Simulation summary

Fe8Zn [I4/mmm, No. 139] by r²SCAN → largest atomic moment 2.81 μB, magnetisation 2.29 T, size of the spin polarisation at Fermi level 50 %, lead of parallel spins over the best other order 232 meV per magnetic atom
CuGaTeS [Cc] by r²SCAN+rVV10 → net magnetic moment 0.0 μB/atom
antifluorite dimagnesium germanide [Fm-3m, No. 225] by HSE → least vertical distance from the electrons' band to the next, near its edge, in HSE06, up to 5 eV 0.49 eV
Ga2GeSe [I-42d, No. 122] by G0W0@r²SCAN, with spin-orbit coupling where it matters, averaged at 300 K, over all directions → mean hole mass by G0W0 0.604 mₑ
TmCrB4 [Pbam], no spin by r²SCAN → volume 9 Å³/atom
Sc5S6 [C2/m], (131) surface by r²SCAN → surface energy 0.6 J/m2
CaSnSe2 [P4/mmm] by Boltzmann equation in r²SCAN+rVV10 → mean width of the phonons, as a share of their frequency, at 300 K by the Boltzmann equation in r2SCAN 11.70 %
LiPdSn [P4/nmm, No. 129], wavelength: 633, thickness: 10 by r²SCAN+rVV10 → yellowness b* 9, chroma C* 9, share of sunlight that a flat surface absorbs 33 %, transmittance of daylight through a film 10 nm thick 33 %, width of the hyperbolic range of photon energy 0.00 eV, contrast of the reflectance between polarisations at 633 nm 1 points
1T-stannic selenide [P-3m1, No. 164] by HSE → theoretical least direct gap 1.85 eV; vs measured: smallest direct gap 1.62 eV (CdI2 type, single crystal, 300 K, forbidden direct transitions, optical absorption edge)
Sc6ZnTe2 [Pnma] by r²SCAN (remark: the magnetic order is undecided) → net magnetic moment 0.0 μB/atom
Zn2GeSiAs4 [I-4, No. 82] by strained cells' levels (r²SCAN, without spin-orbit coupling) → holes' deformation potential 1.8 eV
TcFe5 [P4/mmm] by GGA-PBEsol → mean spin polarisation of a current that phonons alone scatter 3 %, largest spin polarisation along any direction of a current that phonons alone scatter 18 %, size of the mean spin polarisation of a current that phonons alone scatter 3 %, phonon-limited resistivity at 300 K along the best direction 14.22 μΩ cm
NaHf3N4 [P63/mmc, No. 194] by GGA-PBEsol → bulk modulus 163 GPa
disilicon dinitride oxide (Si2ON2) [Cmc21, No. 36] by GGA-PBEsol → volume 12 Å³/atom; vs measured: volume 11.76 Å³/atom (diffraction)
AgZn2InTe4 [I-42m, No. 121] by DD-r²SCANH with spin-orbit coupling → excess of the least direct gap over the band gap by DD-r2SCANH 0.00 eV
LaBN2 [P-1, No. 2] by r²SCAN → net magnetic moment 0.0 μB/atom